| crystal | space group | case | method | remark | result | experimental value |
|---|---|---|---|---|---|---|
| RbKBrI | P4/mmm | +2.4% biaxial strain in the (001) plane | PET-OMAD-S (machine-learned potential) | - | volume 43.7 Å³/atom | - |
| rhombohedral ordered Cd₃Sb₁.₅As₀.₅ | R-3m | - | r2SCAN | - | density of states within about 0.2 eV of the Fermi level 0.280 states/eV per atom | - |
| orthorhombic TaW₇ | Cmmm | - | PBEsol | - | formation energy -0.03 eV/atom | - |
| beta-Y2Si2O7 | C2/m | -3% biaxial strain in the (100) plane | SevenNet-l3i5 (machine-learned potential) | - | energy relative to the unstrained cell 14.38 meV/atom; mean in-plane stress, positive in tension -5.708 GPa | - |
| rhombohedral CuMnO₃ | R-3 | - | PBE+U | - | formation energy -1.43 eV/atom | - |
| trigonal ordered Mg₀.₅Zn₀.₅O | P3m1 | - | PET-MAD-S 1.6 (machine-learned potential) | - | energy relative to the C2/m structure 6.04 meV/atom | - |
| monoclinic ordered W₀.₂₅Mo₀.₇₅S₂ | Cm | - | PBE+D3(BJ) | - | lattice constant a 24.10 Å; lattice constant b 3.155 Å; lattice constant c 5.464 Å; density 5.838 g/cm³; mean distance to the nearest neighbour 2.401 Å; β of the conventional cell 94.33 ° | - |
| tetragonal O₂Sn | P4₂/nmc | - | HSE03 | - | theoretical smallest direct gap 2.496 eV | O2Sn (P42/mnm): band gap 3.6 eV (bulk) |
| monoclinic CrLiO₇P₂ | P2₁ | - | r2SCAN | - | net magnetic moment 0.27 μB/atom | - |
| tetragonal AsBGa₂Sb₂ | I-4m2 | - | PET-MAD-S 1.6 (machine-learned potential) | without LO-TO splitting | highest zone-center phonon frequency 386 cm-1 | - |
| trigonal CuO₆Zn₅ | P31m | - | PBE | - | formation energy -1.23 eV/atom | - |
| monoclinic NiPS₃ | C2/m | biaxially strained by +2% in the (001) plane | vdW-DF-cx | - | largest spin moment on one atom 1.028 μB | unstrained NiPS3 (monoclinic layered honeycomb, C2/m): ordered moment 1.05 μB (for Ni, quoted from earlier experiment) |